Simulation summary

compound, space group, case, functional, remark, result, experimental value
scandium indium gallium oxide Sc₂InGaO₆, #146, "neutral copper interstitial, 40-atom host supercell, chemical potentials taken from the elemental phases", MACE-MPA-0+D3(BJ) (machine-learned potential), -, formation energy E_f 2.92 eV, -
MgZnO2, R-3m, -, PBE+U, -, calculated largest gap near EF 2.445 eV; calculated gap between the highest occupied and lowest unoccupied levels 2.445 eV, "MgZnO2 (alloy, P63mc): band gap = 4.5 eV (film)"
WTi₃Si₃Ge, #6, "neutral germanium-on-tungsten antisite, periodic cell with 32 atoms", DFT-r2SCAN, -, mean outward displacement of first-shell atoms from the defect site 0.056 Å; largest host-atom relaxation distance 0.481 Å, -
Ta3NbSi4C8, P3m1, "neutral C vacancy (site 1 of 8), 48-atom cell", DFT-r2SCAN, -, density of states within about 0.4 eV of the Fermi energy 0.254 states/eV per atom, -
C15 CaRh₂, -, "neutral oxygen interstitial, periodic cell with 24 atoms", DFT-PBEsol, -, density of states within about 0.4 eV of the Fermi energy 0.863 states/eV per atom, -
NiCuAl intermetallic, #44, -, DFT (LDA), -, density of states within about 0.2 eV of the Fermi energy 0.480 states/eV per atom; mean magnitude of the group velocity on the Fermi surface 6.196 10⁵ m/s, -
magnesium copper zinc oxide MgCuZnO₃, #156, "(11-20) surface, 6.4 Å thick", DFT-PBEsol, -, mean nearest-neighbor separation 1.877 Å; film thickness (nucleus to nucleus) 4.950 Å; minimum nearest-neighbour distance 1.813 Å, -
TiMoCo intermetallic, #46, "nickel at the cobalt position, 1 in every 8 substituted", DFT-r2SCAN, doubtful: it includes the strain energy of another functional's geometry, substitution energy -0.25 eV, -
thorium platinum silicide ThPt₂Si₂, #129, "(100) surface, 4.3 Å thick", DFT-PBEsol, -, electron work function 4.37 eV, -
alpha-cristobalite GeO₂, #92, -, DFT-r2SCAN, doubtful: it includes the strain energy of another functional's geometry, ΔHf -1.73 eV per atom, GeO2 (phase not stated): formation enthalpy = -580 kJ/mol (298 K)
cobalt copper silicide Co₄Cu₅Si₃, #215, -, MACE-MPA-0 (machine-learned potential), -, V/N 13.4 A^3/atom, -
indium gallium selenide InGaSe₂, #164, "cadmium at the gallium position, (0001)-oriented, in-plane biaxial strain of -1.2%, 1 of 8 sites doped", DFT-HSE06, doubtful, calculated largest gap near EF 1.194 eV; net spin magnetization integrated over the cell 0.500 μ_B; largest atomic spin magnetic moment 0.069 μ_B, -
CaY2Te2Se2, P2/m, "As substituting for Se, 1 in 8", MACE-MPA-0 (machine-learned potential), -, substitution energy 2.04 eV, -
HAlO₂, -, "neutral oxygen monovacancy (3-fold site) in a sheet, periodic cell with 32 atoms", DFT-HSE06, doubtful, conduction band minimum below the vacuum level 1.25 eV, -
L11 NiCu, R-3m, "(10-10) surface, 3.6 Å film", vdW-DF-C09, doubtful: it includes the strain energy of another functional's geometry, surface energy per unit area 2.84 J/m², -
Th₂SeS₅, #6, "2D form, 1 ML", r2SCAN+rVV10, doubtful, IP 6.40 eV, -
PdNiTe2Se2, P2/m, "In substituting for Pd, 1 in 4", DFT-PBEsol, -, density of states within about 0.4 eV of the Fermi energy 0.523 states/eV per atom, -
SnPt2S6, P-31m, "sheet, 1 layer", optB88-vdW, -, IP 6.65 eV, -
B₃NP₂ (100) surface, #44, 9.0 Å thick, LAK, doubtful: it includes the strain energy of another functional's geometry, surface energy per unit area 1.10 J/m², -
stannite Cu₂ZnSnS₄, -, "gallium at the tin position, 1 in every 4 substituted", DFT-PBE, doubtful, calculated largest gap near EF 0.209 eV, -
In₂TeSe, #8, "2D form, 1 ML", r2SCAN+D3(BJ), -, ΔHf -0.49 eV per atom, -
CsZnBAs₂O₈, #2, -, MACE-MPA-0 (machine-learned potential), -, ΔHf -1.81 eV per atom, -
magnesium zinc cadmium oxide Mg₃Zn₂CdO₆, #157, "lithium at the zinc position, 1 in every 6 substituted", vdW-DF-C09, -, calculated largest gap near EF 1.727 eV; calculated gap between the highest occupied and lowest unoccupied levels 0.000 eV, -
LuIn₃ intermetallic, #221, -, DFT-r2SCAN, -, density of states within about 0.2 eV of the Fermi energy 0.413 states/eV per atom, -